## rhombohedral CHfN4Zr4 [R-3m], +4.5% [0001] uniaxial strain
PET-OMAD-S (machine-learned potential) results
volume: 12.1 Å³ per atom

## cubic C2TaZr [Fd-3m]
GGA-PBE results
density of states within about 0.4 eV of the Fermi level: 0.280 states/eV per atom
energy relative to the R-3m order: -0.188 meV/atom

## β-quartz GeO2 [P6222]
GGA-PBEsol results
mean electron mass: 0.39 electron masses

## hexagonal CoIrRu2 [P-6m2]
DFT-LDA results
density of states within about 0.2 eV of the Fermi level: 0.998 states/eV per atom
spin polarisation near the Fermi level: 3.85 %
largest spin moment on one atom: 0.954 μB

## rock-salt CNb
r²SCAN results
remark: without LO-TO splitting
top optical phonon: 512 cm⁻¹
measured: zone-centre TO phonon = 567 cm⁻¹ (zone-centre optical mode, TO and LO not distinguished)

## tetragonal CSi5 [I-4m2]
GGA-PBEsol results
shear modulus (Hill average): 69.26 GPa
Young's modulus (Hill average): 172.9 GPa
elastic constant C11: 197.3 GPa
elastic constant C12: 63.44 GPa
elastic constant C13: 77.29 GPa
elastic constant C33: 200.1 GPa

## Hf8C5 [R-3m], on the lattice of Ti8C5
GGA-PBEsol results
remark: doubtful: the average over energy may be far from the value at the Fermi level itself, and can even change the other way
density of states within about 0.4 eV of the Fermi level: 0.361 states/eV per atom

## trigonal CGeSiSn [P3m1], under an applied pressure of 2 GPa
r2SCAN+rVV10 results
density of states within about 0.2 eV of the Fermi level: 0.167 states/eV per atom

## Heusler Fe2MnSi, -2.4% [111] uniaxial strain
MACE-MPA-0 (machine-learned potential) results
energy relative to the unstrained cell: 7.548 meV/atom
uniaxial stress, positive in tension: -9.557 GPa

## rhombohedral InS [R3m]
PBE+D3(BJ) results
remark: doubtful
mean electronic relative permittivity: 7.191

## hexagonal ILi [P6_3mc], under biaxial strain of +2.4% in the (0001) plane
GGA-PBE results
lowest optical phonon at the zone centre (negative if imaginary): 35.36 cm⁻¹
mean electronic relative permittivity: 3.117
long-wavelength refractive index (mean over directions): 1.766
birefringence (extraordinary less ordinary index): 0.017
measured: unstrained ILi (Fm-3m): electronic permittivity = 3.8 (tabulated), refractive index = 1.96 (at 470 nm, Eu-activated)

## Zn4GeSiO8 [I-4], +1.5% uniaxial strain along [001]
GGA-PBEsol results
calculated smallest direct gap: 2.411 eV

## Al4PAs3 [Pmm2]
GGA-PBEsol results
lattice constant a: 3.985 Å
lattice constant b: 7.971 Å
lattice constant c: 5.622 Å
density: 3.382 g/cm³
mean distance to the nearest neighbour: 2.419 Å
shortest distance from P to its first shell of neighbours: 2.382 Å

## tetragonal Cd4Se5Zn [I-4m2]
HSE results
calculated smallest direct gap: 1.616 eV

## rhombohedral GaInO4Zn [R3m], +2% equibiaxial strain in (0001), other strain components zero
GGA-PBEsol results
energy relative to the unstrained cell: 10.17 meV/atom
mean in-plane stress, positive in tension: 6.996 GPa

## rhombohedral Fe4Ni2Pt [R-3m]
WC results
remark: doubtful: it includes the strain energy of another functional's geometry
energy of formation: 0.02 eV per atom

## S4SnW, isolated sheet
optB88-vdW results
density of states within about 0.2 eV of the Fermi level: 0.277 states/eV per atom

## WSSe, sheet
HSE results
remark: doubtful
ionization potential: 6.13 eV

## rhombohedral Ca2ClF3 [R3m]
GGA-PBEsol results
density: 2.891 g/cm³
mean distance to the nearest neighbour: 2.346 Å
lattice constant a: 3.837 Å
lattice constant c: 23.33 Å
mean distance from the Ca site to its first shell of neighbours: 2.339 Å

## cubic Li3O3Sb [I-43m]
GGA-PBEsol results
energy of formation: -1.83 eV per atom

## trigonal Ga8SSe7 [P3m1], under biaxial strain of -3.6% in the (0001) plane
PBE+D3(BJ) results
remark: doubtful
energy relative to the unstrained cell: 24.84 meV/atom

## MnGa4 [Im-3m]
GGA-PBEsol results
largest spin moment on one atom: 1.025 μB
measured: ordered moment = 0.8 μB (for Mn, at 1.5 K, by neutron powder diffraction, on a polycrystal)

## monoclinic Mo5N6W [C2/m]
PET-MAD-S 1.6 (machine-learned potential) results
volume: 10.0 Å³ per atom

## orthorhombic AsMg3P [Cmme]
GGA-PBEsol results
volume: 22.4 Å³ per atom

## rhombohedral AgO6SbZn3 [R-3c]
GGA-PBEsol results
mean electron mass: 0.25 electron masses

## tetragonal MoO12W3 [P4], under biaxial strain of -3.6% in the (100) plane
AM05 results
calculated smallest direct gap: 0.692 eV

## cubic Cl6CuK2Pb [Fm-3m], under an applied pressure of 1.5 GPa
GGA-PBEsol results
remark: doubtful
density of states within about 0.2 eV of the Fermi level: 0.151 states/eV per atom

## zinc-blende GaSb, +2.4% equibiaxial strain in (110), other strain components zero
DFT-LDA results
energy relative to the unstrained cell: 11.87 meV/atom
mean in-plane stress, positive in tension: 2.852 GPa

## monoclinic Ag3Fe3Se4 [Cm]
GGA-PBEsol results
net moment: 0.99 μB per atom

## B2 AlRu, under biaxial strain of +2.4% in the (001) plane
revTPSS results
lowest optical phonon at the zone centre (negative if imaginary): 304.7 cm⁻¹

## hexagonal Cu6PtRh [P-6m2]
GGA-PBEsol results
energy of formation: -0.02 eV per atom

## monoclinic AsGa2P [Cm], +1.5% [100] uniaxial strain
GGA-PBEsol results
energy relative to the unstrained cell: 1.667 meV/atom
uniaxial stress, positive in tension: 1.787 GPa